Relaxed structures from a DFT study of W on Ge's site in GeSi (F-43m)

They can include metastable forms and reference structures, such as a clean host or a free molecule. Learned potentials proposed many of the starting structures, and made any amorphous part.

A periodic cell (Ge26Si27W, net moment 2 μB), relaxed in DD-RSH-CAM with forces of up to 0.13 eV/Å left:
54
Lattice="-8.3202 0 8.3202 0 8.3202 8.3202 -8.3202 8.3202 0" pbc="T T T"
Ge -2.764 2.768 0.008
Ge -5.53 5.533 0.015
Ge -2.784 0.029 2.784
Ge -5.549 2.779 2.775
Ge -0.008 2.772 2.768
Ge -8.31 5.535 2.79
Si -6.925 6.953 4.15
Si -4.16 4.175 4.159
Si -9.699 9.717 4.168
Ge -5.536 0.029 5.537
Ge -2.772 2.778 5.545
Ge -0.015 5.534 5.531
Ge -5.548 5.559 5.544
Ge -8.318 8.315 5.547
Ge -5.548 11.099 5.55
Ge -8.319 2.769 5.557
Si -6.931 4.172 6.926
Si -9.706 6.936 6.935
Si -4.154 6.954 6.921
Si -12.469 9.718 6.938
Si -6.931 9.71 6.932
Si -9.703 12.478 6.935
Ge -5.551 2.772 8.306
Ge -8.32 5.542 8.321
Ge -2.789 5.534 8.3
Ge -11.093 8.316 8.323
Ge -5.545 8.316 8.32
Ge -8.319 11.087 8.321
W -8.307 16.52 8.332
Si -9.712 4.172 9.711
Si -6.934 6.936 9.707
Si -12.488 6.952 9.717
Si -15.276 9.719 9.681
Si -9.708 9.711 9.709
Si -4.168 9.721 9.702
Si -12.49 12.475 9.698
Si -6.937 12.482 9.706
Si -9.76 15.214 9.752
Ge -11.093 5.56 11.096
Ge -8.321 8.316 11.095
Ge -13.869 8.355 11.09
Ge -11.091 11.098 11.092
Ge -13.866 13.863 11.094
Si -9.716 6.954 12.49
Si -12.478 9.725 12.483
Si -6.942 9.721 12.475
Si -15.261 12.475 12.471
Si -9.699 12.475 12.492
Si -12.48 15.261 12.481
Ge -11.086 8.356 13.875
Ge -11.093 13.863 13.868
Si -15.204 15.212 15.203
Si -9.673 9.704 15.291
Si -12.467 12.474 15.262

A periodic cell (Ge26Si27W, charge +2), relaxed in DD-RSH-CAM with forces of up to 0.15 eV/Å left:
54
Lattice="-8.3202 0 8.3202 0 8.3202 8.3202 -8.3202 8.3202 0" pbc="T T T"
Ge -2.686 2.684 0.032
W -7.912 7.826 0.405
Ge -2.844 0.07 2.843
Ge -5.561 2.816 2.759
Ge -0.043 2.82 2.811
Ge -2.795 5.563 2.767
Si -6.946 6.954 4.149
Si -4.166 4.175 4.154
Si -9.696 9.712 4.186
Ge -5.477 0.073 5.471
Ge -2.779 2.787 5.536
Ge -0.061 5.501 5.471
Ge -5.554 5.562 5.527
Ge -8.296 2.685 5.636
Ge -11.071 5.528 5.573
Ge -8.321 8.315 5.558
Ge -5.547 11.083 5.568
Si -6.939 4.176 6.919
Si -9.695 6.93 6.945
Si -4.171 6.961 6.905
Si -12.45 9.713 6.939
Si -6.934 9.703 6.939
Si -9.704 12.467 6.932
Ge -5.508 2.819 8.271
Ge -8.314 5.539 8.327
Ge -2.846 5.497 8.256
Ge -13.893 5.581 8.316
Ge -11.081 8.318 8.318
Ge -5.552 8.31 8.318
Ge -8.326 11.082 8.313
Si -15.338 9.855 9.619
Si -9.721 4.177 9.703
Si -6.938 6.938 9.703
Si -12.488 6.958 9.693
Si -9.701 9.705 9.706
Si -4.189 9.718 9.696
Si -12.481 12.464 9.738
Si -6.962 12.499 9.682
Si -9.928 15.262 9.702
Ge -5.558 5.543 11.084
Ge -13.894 8.332 11.065
Ge -8.323 8.31 11.088
Ge -11.075 11.082 11.093
Ge -8.332 13.892 11.075
Si -9.738 6.963 12.469
Si -12.452 9.738 12.51
Si -6.947 9.723 12.451
Si -9.712 12.436 12.525
Si -15.223 12.465 12.482
Si -12.469 15.193 12.492
Ge -11.008 8.352 13.955
Si -15.255 15.266 15.026
Si -12.438 12.438 15.255
Si -9.36 9.424 15.61

A periodic cell (Ge26Si27W, charge -4), relaxed in DD-RSH-CAM:
54
Lattice="-8.3202 0 8.3202 0 8.3202 8.3202 -8.3202 8.3202 0" pbc="T T T"
Ge -2.589 2.573 0.228
Ge -2.842 5.579 2.742
Si -6.956 6.962 4.031
Si -9.713 9.692 4.142
Si -4.171 4.156 4.151
Ge -5.582 5.577 5.48
Ge -8.312 8.283 5.533
Ge -11.096 11.072 5.545
Ge -5.41 10.983 5.62
Ge -8.089 2.56 5.744
Ge -2.397 7.957 5.924
Si -9.691 6.894 6.949
Si -12.496 9.691 6.931
Si -9.711 12.477 6.931
Si -6.833 4.187 6.963
Si -4.179 6.795 6.983
Si -6.92 9.669 6.952
Ge -11.104 8.282 8.332
Ge -5.519 8.268 8.348
Ge -8.31 11.078 8.331
Ge -8.284 5.513 8.356
Ge -13.863 11.052 8.391
Ge -11.066 13.815 8.426
Si -15.63 9.674 9.333
Si -9.682 15.616 9.324
Si -12.609 6.962 9.684
Si -9.685 9.668 9.723
Si -6.971 12.592 9.672
Si -9.681 4.19 9.807
Si -6.877 6.876 9.763
Si -4.189 9.662 9.814
Si -12.407 12.372 9.8
Ge -8.466 13.997 10.939
Ge -13.965 8.493 10.996
Ge -8.291 8.265 11.125
Ge -16.574 11.054 11.095
Ge -5.594 11.137 11.052
Ge -11.077 16.535 11.101
Ge -11.017 10.986 11.231
Ge -13.805 13.776 11.156
Si -9.654 6.793 12.466
Si -6.825 9.658 12.458
Si -12.315 9.494 12.643
Si -15.162 12.37 12.553
Si -9.524 12.373 12.557
Si -12.4 15.148 12.561
Ge -11.018 13.692 13.94
Ge -16.534 13.811 13.898
Ge -13.856 16.53 13.889
Si -10.467 10.409 14.493
Si -15.639 15.618 15.281
Si -12.41 12.38 15.431
W -9.017 8.995 15.945
Ge -14.028 13.999 16.496

A periodic cell (Ge26Si27W, charge -3, net moment 1 μB), relaxed in DD-RSH-CAM with forces of up to 0.19 eV/Å left:
54
Lattice="-8.3202 0 8.3202 0 8.3202 8.3202 -8.3202 8.3202 0" pbc="T T T"
Si -6.927 6.909 4.134
Si -9.703 9.697 4.139
Si -4.15 4.145 4.161
Ge -8.313 8.295 5.533
Ge -2.792 8.298 5.516
Ge -5.546 5.528 5.557
Ge -11.082 11.062 5.553
Si -6.92 4.115 6.934
Si -9.705 6.91 6.928
Si -4.126 6.904 6.943
Si -12.498 9.695 6.931
Si -6.919 9.693 6.928
Si -9.703 12.477 6.928
W -8.371 0.19 8.266
Ge -8.311 5.508 8.321
Ge -11.101 8.296 8.32
Ge -5.524 8.295 8.323
Ge -8.309 11.081 8.322
Ge -13.868 11.048 8.364
Ge -11.032 13.872 8.363
Si -9.551 15.327 9.583
Si -9.698 4.115 9.712
Si -12.499 6.909 9.704
Si -6.919 6.909 9.714
Si -15.234 9.609 9.729
Si -9.703 9.693 9.71
Si -4.128 9.696 9.711
Si -12.473 12.48 9.678
Si -6.919 12.487 9.713
Ge -11.027 16.584 11.04
Ge -11.076 5.528 11.086
Ge -13.84 8.315 11.113
Ge -8.31 8.296 11.108
Ge -16.591 11.052 11.091
Ge -11.095 11.09 11.099
Ge -5.542 11.065 11.089
Ge -13.835 13.848 11.115
Ge -8.35 13.873 11.052
Si -9.687 6.902 12.504
Si -12.473 9.692 12.479
Si -6.92 9.697 12.502
Si -15.27 12.482 12.48
Si -9.693 12.496 12.466
Si -12.477 15.324 12.476
Ge -8.346 11.09 13.84
Ge -11.113 13.857 13.842
Ge -13.852 11.092 13.858
Ge -16.589 13.869 13.917
Ge -13.917 16.583 13.925
Si -9.791 9.724 15.151
Si -12.486 12.496 15.265
Si -15.38 15.329 15.398
Ge -11.106 11.086 16.605
Ge -13.906 13.877 16.602

A periodic cell (Ge26Si27W, charge +2, net moment 2 μB), relaxed in DD-RSH-CAM with forces of up to 0.13 eV/Å left:
54
Lattice="-8.3202 0 8.3202 0 8.3202 8.3202 -8.3202 8.3202 0" pbc="T T T"
Ge -5.528 5.536 0.008
Ge -2.794 0.019 2.795
Ge -5.544 2.801 2.778
Ge -8.318 5.536 2.795
Si -6.931 6.931 4.148
Si -4.158 4.17 4.162
Si -9.716 9.711 4.162
Ge -5.526 0.019 5.528
Ge -2.773 2.796 5.545
Ge -11.094 5.55 5.548
Ge -0.008 5.533 5.525
Ge -5.547 5.583 5.546
Ge -8.327 8.341 5.538
Ge -8.315 2.784 5.555
Si -6.926 4.162 6.923
Si -9.71 6.916 6.931
Si -4.149 6.935 6.927
Si -12.475 9.712 6.923
Si -6.937 9.687 6.937
Si -9.705 12.474 6.931
Ge -11.087 2.785 8.329
Ge -5.548 2.785 8.306
Ge -2.792 5.536 8.307
Ge -8.319 5.564 8.321
Ge -11.101 8.342 8.314
Ge -5.536 8.344 8.328
Ge -8.319 11.113 8.321
W -8.307 16.526 8.334
Si -9.714 4.162 9.715
Si -12.491 6.931 9.711
Si -6.929 6.919 9.711
Si -15.259 9.732 9.696
Si -9.702 9.687 9.704
Si -4.162 9.714 9.718
Si -12.487 12.458 9.7
Si -6.934 12.473 9.711
Si -9.773 15.204 9.767
Ge -8.331 2.783 11.09
Ge -5.547 5.547 11.092
Ge -11.093 5.582 11.094
Ge -8.311 8.343 11.104
Ge -13.868 8.367 11.091
Ge -11.09 11.107 11.089
Si -9.71 6.934 12.491
Si -12.479 9.706 12.482
Si -6.925 9.714 12.482
Si -15.258 12.457 12.468
Si -9.705 12.453 12.492
Si -12.482 15.245 12.48
Ge -11.087 8.37 13.872
Ge -13.873 11.107 13.869
Si -15.194 15.203 15.189
Si -9.689 9.714 15.276
Si -12.472 12.452 15.257

A periodic cell (Ge26Si27W, charge -2, net moment 2 μB), relaxed in DD-RSH-CAM with forces of up to 0.18 eV/Å left:
54
Lattice="-8.3202 0 8.3202 0 8.3202 8.3202 -8.3202 8.3202 0" pbc="T T T"
Ge -8.307 11.08 2.794
Si -6.927 6.929 4.146
Si -9.717 9.694 4.148
Si -4.158 4.156 4.162
Ge -8.317 8.307 5.541
Ge -2.803 8.318 5.521
Ge -11.093 11.071 5.55
Ge -5.551 5.536 5.556
Ge -8.305 13.876 5.578
Si -6.933 4.131 6.937
Si -9.71 6.924 6.931
Si -4.144 6.922 6.939
Si -12.496 9.695 6.925
Si -6.929 9.706 6.935
Si -9.714 12.483 6.93
W -8.34 0.213 8.296
Ge -8.32 5.524 8.321
Ge -11.101 8.308 8.322
Ge -5.536 8.308 8.325
Ge -13.861 11.066 8.343
Ge -8.315 11.097 8.325
Ge -2.794 11.083 8.299
Ge -11.057 13.877 8.347
Si -9.561 15.298 9.58
Si -9.708 4.131 9.705
Si -12.497 6.927 9.708
Si -6.926 6.92 9.713
Si -9.706 9.706 9.709
Si -4.14 9.695 9.721
Si -12.48 12.489 9.691
Si -6.919 12.492 9.717
Si -15.205 9.685 9.785
Ge -11.032 16.581 11.04
Ge -11.087 5.538 11.087
Ge -13.831 8.328 11.128
Ge -8.317 8.307 11.101
Ge -11.094 11.1 11.098
Ge -5.545 11.071 11.095
Ge -13.846 13.861 11.114
Ge -8.334 13.882 11.066
Si -9.706 6.927 12.494
Si -12.473 9.712 12.486
Si -6.92 9.694 12.498
Si -15.265 12.495 12.489
Si -9.697 12.507 12.468
Si -12.481 15.319 12.48
Ge -8.333 11.097 13.832
Ge -11.112 13.868 13.848
Ge -13.859 11.099 13.868
Ge -13.921 16.581 13.928
Si -9.787 9.744 15.147
Si -12.483 12.501 15.265
Si -15.39 15.293 15.388
Ge -13.895 13.881 16.616

A periodic cell (Ge26Si27W, charge -2), relaxed in DD-RSH-CAM:
54
Lattice="-8.3202 0 8.3202 0 8.3202 8.3202 -8.3202 8.3202 0" pbc="T T T"
Si -6.928 6.93 4.139
Si -4.159 4.159 4.161
Si -9.703 9.712 4.151
Ge -5.546 5.548 5.548
Ge -8.317 8.307 5.537
Ge -11.092 11.077 5.55
Ge -8.304 13.864 5.572
Si -6.926 4.149 6.926
Si -9.708 6.926 6.933
Si -4.137 6.929 6.931
Si -12.493 9.711 6.937
Si -6.927 9.7 6.933
Si -9.709 12.476 6.932
W -8.323 0.044 8.316
Ge -8.319 5.525 8.322
Ge -11.105 8.306 8.323
Ge -5.53 8.307 8.322
Ge -13.869 11.084 8.342
Ge -8.317 11.083 8.323
Ge -11.069 13.864 8.337
Ge -5.567 13.865 8.303
Si -9.646 15.286 9.649
Si -9.713 4.149 9.716
Si -12.501 6.93 9.712
Si -6.929 6.926 9.71
Si -15.261 9.685 9.704
Si -9.709 9.7 9.712
Si -4.144 9.714 9.706
Si -12.482 12.491 9.689
Si -6.929 12.481 9.711
Ge -11.092 5.548 11.095
Ge -13.858 8.345 11.102
Ge -8.319 8.307 11.108
Ge -16.618 11.087 11.096
Ge -11.092 11.104 11.091
Ge -5.547 11.08 11.092
Ge -13.85 13.866 11.11
Ge -8.337 13.866 11.073
Ge -11.062 16.624 11.068
Si -9.71 6.931 12.503
Si -12.48 9.724 12.48
Si -6.935 9.715 12.494
Si -15.27 12.493 12.481
Si -9.695 12.496 12.478
Si -12.482 15.314 12.478
Ge -11.102 8.345 13.86
Ge -13.869 11.104 13.869
Ge -8.344 11.094 13.862
Ge -11.11 13.872 13.851
Ge -13.894 16.624 13.896
Si -9.706 9.7 15.25
Si -12.479 12.493 15.266
Si -15.311 15.284 15.313
Ge -11.094 11.091 16.618

A periodic cell (Ge26Si27W, charge -1, net moment 3 μB), relaxed in DD-RSH-CAM:
54
Lattice="-8.3202 0 8.3202 0 8.3202 8.3202 -8.3202 8.3202 0" pbc="T T T"
Ge -2.762 0.01 2.766
Ge -8.301 11.073 2.773
Si -4.159 4.168 4.161
Si -6.928 6.935 4.153
Si -9.701 9.715 4.166
Ge -8.315 8.311 5.548
Ge -5.555 0.01 5.559
Ge -5.555 5.539 5.557
Ge -11.086 11.098 5.553
Si -6.937 4.138 6.936
Si -9.707 6.929 6.934
Si -4.153 6.934 6.93
Si -12.473 9.715 6.938
Si -6.93 9.713 6.933
Si -9.701 12.495 6.937
W -8.343 0.068 8.3
Ge -8.319 5.53 8.321
Ge -11.093 8.311 8.326
Ge -5.544 8.312 8.319
Ge -13.869 11.071 8.336
Ge -8.316 11.096 8.324
Ge -11.081 13.876 8.329
Si -9.702 4.138 9.705
Si -12.487 6.935 9.714
Si -6.931 6.927 9.709
Si -9.707 9.713 9.71
Si -4.162 9.716 9.704
Si -12.481 12.479 9.693
Si -6.934 12.502 9.709
Si -9.678 15.273 9.698
Si -15.213 9.662 9.75
Ge -11.082 5.539 11.086
Ge -13.837 8.325 11.124
Ge -8.32 8.312 11.095
Ge -11.095 11.097 11.099
Ge -5.551 11.096 11.09
Ge -13.859 13.856 11.1
Ge -8.331 13.872 11.093
Si -9.707 6.934 12.488
Si -12.477 9.712 12.483
Si -6.937 9.716 12.479
Si -15.264 12.481 12.48
Si -9.697 12.486 12.481
Si -12.48 15.274 12.482
Ge -11.121 8.32 13.837
Ge -13.86 11.097 13.866
Ge -8.34 11.087 13.857
Ge -16.627 13.874 13.878
Ge -11.099 13.857 13.863
Si -9.775 9.712 15.181
Si -12.479 12.486 15.266
Si -15.265 15.273 15.283
Ge -11.101 11.085 16.623
Ge -13.87 13.873 16.633

A periodic cell (Ge26Si27W, charge -1, net moment 1 μB), relaxed in DD-RSH-CAM with forces of up to 0.10 eV/Å left:
54
Lattice="-8.3202 0 8.3202 0 8.3202 8.3202 -8.3202 8.3202 0" pbc="T T T"
Ge -2.768 0.005 2.77
Ge -0.012 2.787 2.787
Ge -8.306 5.544 2.769
Si -6.917 6.944 4.148
Si -4.159 4.164 4.161
Si -9.705 9.713 4.164
Ge -8.316 2.787 5.535
Ge -0.021 5.541 5.549
Ge -5.539 5.554 5.549
Ge -8.313 8.311 5.541
Ge -13.871 8.323 5.555
Ge -11.098 11.085 5.554
Ge -5.551 11.102 5.551
Si -6.917 4.157 6.931
Si -9.699 6.927 6.932
Si -4.148 6.942 6.936
Si -12.484 9.713 6.946
Si -6.932 9.708 6.934
Si -9.714 12.479 6.939
Ge -8.319 5.524 8.321
Ge -11.089 8.311 8.32
Ge -5.548 8.31 8.325
Ge -13.88 11.072 8.341
Ge -8.317 11.092 8.322
Ge -11.092 13.86 8.334
W -8.307 16.61 8.319
Si -9.725 4.16 9.709
Si -12.493 6.943 9.703
Si -6.939 6.926 9.71
Si -15.3 9.705 9.73
Si -9.705 9.709 9.709
Si -4.156 9.716 9.699
Si -12.495 12.477 9.694
Si -6.923 12.484 9.703
Si -9.695 15.254 9.705
Ge -11.103 5.555 11.091
Ge -8.322 8.313 11.102
Ge -13.855 8.353 11.094
Ge -11.091 11.103 11.088
Ge -5.543 11.089 11.09
Ge -13.862 13.863 11.101
Si -9.724 6.946 12.491
Si -12.478 9.732 12.482
Si -6.933 9.716 12.481
Si -15.266 12.492 12.485
Si -9.698 12.493 12.474
Si -12.482 15.281 12.48
Ge -11.103 8.352 13.871
Ge -11.098 13.867 13.859
Si -9.66 9.7 15.241
Si -15.266 15.239 15.25
Si -12.462 12.473 15.261
Ge -11.08 11.072 16.62
Ge -13.86 13.856 16.623

A periodic cell (Ge26Si27W, charge -1, atomic moments summing to 0.8 μB), relaxed in r2SCAN:
54
Lattice="-8.3202 0 8.3202 0 8.3202 8.3202 -8.3202 8.3202 0" pbc="T T T"
Ge -2.772 0.015 2.772
Ge -0.004 2.775 2.772
Ge -2.783 5.549 2.766
Si -6.918 6.93 4.144
Si -4.158 4.158 4.159
Si -9.702 9.716 4.162
Ge -5.541 0.015 5.543
Ge -8.319 2.776 5.543
Ge -5.536 5.548 5.55
Ge -8.313 8.305 5.533
Ge -5.55 11.093 5.543
Ge -8.328 13.85 5.548
Ge -11.096 11.085 5.555
Si -6.916 4.152 6.929
Si -9.696 6.922 6.927
Si -4.14 6.931 6.938
Si -12.481 9.713 6.947
Si -6.928 9.696 6.928
Si -9.707 12.472 6.939
Ge -8.318 5.52 8.318
Ge -11.089 8.305 8.314
Ge -5.544 8.301 8.322
Ge -13.876 11.074 8.343
Ge -8.317 11.075 8.317
Ge -11.085 13.851 8.339
W -8.313 16.578 8.313
Si -9.722 4.155 9.706
Si -12.494 6.935 9.695
Si -6.939 6.922 9.709
Si -15.294 9.687 9.712
Si -9.706 9.699 9.709
Si -4.156 9.713 9.69
Si -12.489 12.469 9.696
Si -6.928 12.474 9.696
Si -9.707 15.256 9.724
Ge -13.857 8.338 11.089
Ge -8.321 8.307 11.103
Ge -11.088 11.094 11.092
Ge -5.541 11.086 11.082
Ge -13.86 13.858 11.098
Ge -8.311 13.85 11.086
Si -9.718 6.932 12.49
Si -12.479 9.717 12.477
Si -6.934 9.718 12.476
Si -15.265 12.479 12.475
Si -9.692 12.479 12.477
Si -12.478 15.274 12.476
Ge -11.101 8.338 13.866
Ge -11.095 13.859 13.855
Si -9.668 9.689 15.244
Si -15.24 15.244 15.229
Si -12.463 12.466 15.255
Ge -11.08 11.074 16.614
Ge -13.862 13.845 16.616
